Computed values

rVV10 gives SnZn<sub>3</sub>Se<sub>3</sub>Te in #6 a density of 5.107 g/cm³, a mean distance to the nearest neighbour of 2.556 Å, a lattice constant a of 6.256 Å, a lattice constant b of 4.228 Å, a lattice constant c of 8.429 Å and a β of the conventional cell of 97.81 °.
PBEsol predicts that HoOs2Pb2 in I4/mmm has a density of 14.23 g/cm³, a mean distance to the nearest neighbour of 2.801 Å, a lattice constant a of 4.416 Å, a lattice constant c of 11.49 Å and a mean distance from the Pb site to its 5 nearest neighbours of 2.682 Å.
rev-vdW-DF2 gives ordered W<sub>0.25</sub>Mo<sub>0.75</sub>O<sub>2</sub> in #187 a density of 7.229 g/cm³, a mean distance to the nearest neighbour of 2.040 Å, a lattice constant a of 2.821 Å, a lattice constant c of 19.99 Å and a mean distance from the O site to its 3 nearest neighbours of 2.040 Å.
PBEsol gives CoAg<sub>4</sub> in #2 a density of 10.50 g/cm³, a mean distance to the nearest neighbour of 2.764 Å, a lattice constant a of 3.938 Å, a lattice constant b of 4.853 Å, a lattice constant c of 4.855 Å and a mean distance from the Ag site to its 12 nearest neighbours of 2.802 Å.
PBE predicts that ordered In<sub>0.5</sub>Al<sub>0.5</sub>P<sub>0.5</sub>Sb<sub>0.5</sub> in #160 has a density of 4.334 g/cm³, a mean distance to the nearest neighbour of 2.510 Å, a lattice constant a of 4.314 Å, a lattice constant c of 21.00 Å and a mean distance from the P site to its first shell of neighbours of 2.375 Å.
PBE gives InAl<sub>2</sub> in #164 a density of 4.583 g/cm³, a mean distance to the nearest neighbour of 2.923 Å, a lattice constant a of 3.064 Å, a lattice constant c of 7.520 Å and a mean distance from the In site to its 12 nearest neighbours of 3.122 Å.
PBEsol predicts that YScN<sub>2</sub> in #74 has a density of 5.257 g/cm³, a mean distance to the nearest neighbour of 2.315 Å, a lattice constant a of 6.613 Å, a lattice constant b of 9.357 Å and a lattice constant c of 6.611 Å.
r2SCAN predicts that In<sub>2</sub>GaSb<sub>3</sub> in #156 has a density of 5.551 g/cm³, a mean distance to the nearest neighbour of 2.747 Å, a lattice constant a of 4.539 Å, a lattice constant c of 11.14 Å and a mean distance from the Sb site to its 4 nearest neighbours of 2.783 Å.
PBEsol gives HfGeO<sub>4</sub> (hafnium germanate) in #13 a density of 7.205 g/cm³, a mean distance to the nearest neighbour of 1.913 Å, a lattice constant a of 5.412 Å, a lattice constant b of 5.432 Å, a lattice constant c of 5.621 Å and a β of the conventional cell of 118.5 °.
PBE+D3(BJ) gives 1T-platinum(IV) selenide a density of 9.877 g/cm³, a mean distance to the nearest neighbour of 2.526 Å, a lattice constant a of 3.772 Å, a lattice constant c of 4.818 Å and a mean distance from the Se site to its 3 nearest neighbours of 2.526 Å. Experimentally, it has a density of 9.53 g/cm³ and a = 3.724, c = 5.062 Å (trigonal, C6).
r2SCAN gives MoB<sub>2</sub> (molybdenum diboride) in #194 a density of 7.117 g/cm³, a mean distance to the nearest neighbour of 1.936 Å, a lattice constant a of 3.015 Å, a lattice constant c of 13.94 Å and a mean distance from the Mo site to its 10 nearest neighbours of 2.340 Å. In the lab, MoB2 (AlB2 type, P6/mmm) shows a density of 7780 kg/m³.
PBE+D3(BJ) gives WReS<sub>3</sub>Te in #156 a density of 8.826 g/cm³, a mean distance to the nearest neighbour of 2.458 Å, a lattice constant a of 3.175 Å, a lattice constant c of 12.79 Å and a mean distance from the W site to its 6 nearest neighbours of 2.413 Å.
PBEsol predicts that ScYAl2O6 in R3 has a density of 4.757 g/cm³, a mean distance to the nearest neighbour of 1.928 Å, a lattice constant a of 5.160 Å, a lattice constant c of 12.89 Å and a mean distance from the Y site to its 6 nearest neighbours of 2.324 Å.
r2SCAN+D3(BJ) gives HgSnF<sub>6</sub> in #123 a density of 4.471 g/cm³, a mean distance to the nearest neighbour of 2.035 Å, a lattice constant a of 4.220 Å, a lattice constant c of 9.038 Å and a mean distance from the Sn site to its 2 nearest neighbours of 1.911 Å.
LDA gives LiCa2LaTi4O12 in I4/mmm a density of 4.549 g/cm³, a mean distance to the nearest neighbour of 2.057 Å, a lattice constant a of 5.397 Å, a lattice constant c of 15.27 Å and a mean distance from the Ca site to its 12 nearest neighbours of 2.690 Å.
PBE+D3(BJ) gives NbPF in #187 a density of 5.138 g/cm³, a mean distance to the nearest neighbour of 2.411 Å, a lattice constant a of 2.889 Å, a lattice constant c of 12.78 Å and a mean distance from the F site to its 3 nearest neighbours of 2.230 Å.
PBEsol gives ordered Sn<sub>0.25</sub>Si<sub>0.75</sub>O<sub>2</sub> in #42 a density of 2.283 g/cm³, a mean distance to the nearest neighbour of 1.636 Å, a lattice constant a of 5.430 Å, a lattice constant b of 12.99 Å, a lattice constant c of 13.65 Å and a mean distance from the Sn site to its 4 nearest neighbours of 1.908 Å.
PBE predicts that Zn3PbSSe2Te in Pm has a density of 5.418 g/cm³, a mean distance to the nearest neighbour of 2.517 Å, a lattice constant a of 7.102 Å, a lattice constant b of 4.063 Å, a lattice constant c of 7.684 Å and a β of the conventional cell of 94.79 °.
PBE predicts that GaFeO3 in Pm-3m has a density of 5.542 g/cm³, a mean distance to the nearest neighbour of 2.021 Å, a lattice constant a of 3.733 Å and a mean distance from the Ga site to its 12 nearest neighbours of 2.639 Å. In experiments on GaFeO3 (phase not stated), the density is 5.53 g/cm³ (Ga(2-x)Fe(x)O3 with x about 1, orthorhombic).
LDA gives NbGe in #225 a density of 8.020 g/cm³, a mean distance to the nearest neighbour of 2.578 Å, a lattice constant a of 5.156 Å and a mean distance from the Nb site to its 6 nearest neighbours of 2.578 Å.
r2SCAN predicts that RuGa<sub>3</sub> in #136 has a density of 7.333 g/cm³, a mean distance to the nearest neighbour of 2.446 Å, a lattice constant a of 6.463 Å, a lattice constant c of 6.726 Å and a mean distance from the Ru site to its 9 nearest neighbours of 2.555 Å. In the lab, it shows a = 6.473, c = 6.706 Å (diffraction).
PBE gives ordered PbS<sub>0.2</sub>Te<sub>0.8</sub> in #160 a density of 5.925 g/cm³, a mean distance to the nearest neighbour of 3.017 Å, a lattice constant a of 4.486 Å, a lattice constant c of 76.16 Å and a mean distance from the Pb site to its 4 nearest neighbours of 3.148 Å.
r2SCAN gives AlGa<sub>2</sub>P<sub>3</sub> in #156 a density of 3.533 g/cm³, a mean distance to the nearest neighbour of 2.361 Å, a lattice constant a of 3.860 Å, a lattice constant c of 9.450 Å and a mean distance from the P site to its 4 nearest neighbours of 2.363 Å.
PBE predicts that PdVSi<sub>2</sub> in #26 has a density of 6.130 g/cm³, a mean distance to the nearest neighbour of 2.459 Å, a lattice constant a of 3.096 Å, a lattice constant b of 6.547 Å, a lattice constant c of 5.706 Å and a mean distance from the V site to its 10 nearest neighbours of 2.684 Å.